First-principles data

Calculations on Cs₂Rb₂AgAu₃S₂Se₂ in #1 with PBEsol (remark: doubtful: it relaxed to a cell whose proportions differ from the given one's by over 8%) yield a ΔEf of -0.7 eV per atom. Calculations on Pd replacing Pt in MgTiIrPt in #119 (site fraction 1/8) with MACE-MPA-0 (machine-learned potential) yield a substitution energy of 0.6 eV. With r²SCAN, we obtain for Hf₂ZrAlN in #36 a polycrystalline shear wave velocity of 3.286 km/s and a Debye temperature derived from elastic moduli of 422.0 K. Calculations on As replacing P in ZnFePO₅ in #2 (site fraction 1/4) with PBEsol yield a unit-cell parameter a of 5.494 Å, a b lattice parameter of 5.494 Å, a unit-cell edge length c of 6.914 Å, a doped-site bond distance d_avg, averaged over the 4 nearest neighbours of 1.708 Å and an atomic volume change ΔΩ/Ω0 of 1.588 %. With r2SCAN+rVV10, we obtain for Re replacing Sn in 2H-tin disulfide (site fraction 1/9) (remark: doubtful) a maximum spin magnetic moment on a single atom of 1.833 μB. Calculations on Ir₂Rh₃(010) surface in #11 (5.7-Å-thick slab) with HISS+SOC (remark: doubtful: it includes the strain energy of another functional's geometry) yield a surface energy γ of 3.1 J/m2. Calculations on TaNb7N8 in P-6m2 with OFR2 yield an electronic density of states near the Fermi level (within about 0.4 eV) of 0.200 states/eV per atom. With HSE06, we obtain for Pd6NiIn5 in Immm an electronic density of states near the Fermi level (within about 0.4 eV) of 0.365 states/eV per atom. With PET-OMat-S (machine-learned potential), we obtain for CdIn2SnP4 in I-42m a second-order elastic constant C44 of 42.22 GPa, a max. Γ phonon freq. (computed cell) of 326.6 cm^-1, a νH of 0.269, a speed of sound (longitudinal, polycrystalline) of 4.631 km/s, a polycrystalline shear wave velocity of 2.602 km/s and a Debye temperature derived from elastic moduli of 289.7 K. Calculations on Cu₃AgCd₂Sn₂Se₈ in #5 with PET-OMat-S (machine-learned potential) yield a ΔEf of -0.4 eV per atom. Measurements on ZnS (F-43m) find a Young's modulus of 87.6 GPa. Measurements on ZnS (cubic, F-43m) find a shear modulus of 33 GPa (polycrystal, 293 K). Measurements on ZnS (sphalerite, F-43m) find a Poisson's ratio of 0.29 (CVD material). With r2SCAN+D3(BJ), we obtain for ZnS in C222 a polycrystalline shear modulus in the Voigt-Reuss-Hill approximation of 45.12 GPa, an E_VRH of 116.0 GPa and a νH of 0.285. Calculations on the (010) surface of Ti2Te3 in C2/m (7.5 Å film) with r²SCAN yield a nearest-neighbor distance averaged over all atoms of 2.652 Å, a film thickness t from the outermost nuclear positions of 6.829 Å and a minimum distance between any two atoms of 2.601 Å. With r²SCAN, we obtain for a neutral Pt monovacancy (site 5 of 5) in Y₂Pt₈P in #8 (pure-element reservoirs, 33-atom supercell) a ΔEf of 1.8 eV. With LDA, we obtain for a neutral Ga monovacancy (site 1 of 4) in GeGa₄Se₇ in #7 (48-atom supercell) (remark: doubtful) a total magnetization of the cell of 0.481 μB and a maximum spin magnetic moment on a single atom of 0.211 μB. With HSE06, we obtain for SrNi₄P₂(001) surface in #136 (3.5-Å-thick slab) (remark: doubtful: it includes the strain energy of another functional's geometry) a surface energy γ of 1.1 J/m2. With PBEsol, we obtain for Pb₅CdSe₆(010) surface in #12 (19.1-Å-thick slab) a calculated smallest direct gap of 0.531 eV. Calculations on Cd₄AlZn₇S₁₂ in #156 (middle pair) with r²SCAN yield a unit-cell parameter a of 7.844 Å, a unit-cell edge length c of 19.61 Å and a minimum distance between the two aluminum atoms of 5.508 Å. Calculations on a free-standing 2D crystal of SnInS₂Br in #11 (1-layer-thick film) with LDA yield a CBM depth below vacuum of 4.8 eV. With HSE06, we obtain for palladosilicide (palladium silicide) an electronic density of states near the Fermi level (within about 0.4 eV) of 0.179 states/eV per atom. With HSE06, we obtain for a neutral Zn-on-Ge antisite in ordered Ru₂ZnSn₀.₅Ge₀.₅ in #123 (32-atom supercell) an electronic density of states near the Fermi level (within about 0.4 eV) of 0.798 states/eV per atom. With PBEsol, we obtain for I replacing S (next to 4 Cd) in ordered Cd₀.₅Hg₀.₅S in #156 (site fraction 1/16) a substitution energy of 0.8 eV. With PBEsol, we obtain for Sb replacing Co in dicobalt boride in #140 (site fraction 1/16) (remark: doubtful: two programs disagree under PBEsol) a total magnetization of the cell of 11.46 μB. Calculations on a neutral Sn monovacancy in Ra₂Sn in #225 (24-atom supercell) with HSE06 yield a calculated largest Eg near the Fermi energy of 0.262 eV. Calculations on neutral B in an interstitial position in Ca₂PdZn₇ in #115 (pure-element reservoirs, 30-atom supercell) with r2SCAN+SOC (remark: doubtful: it includes the strain energy of another functional's geometry) yield a ΔEf of 1.4 eV.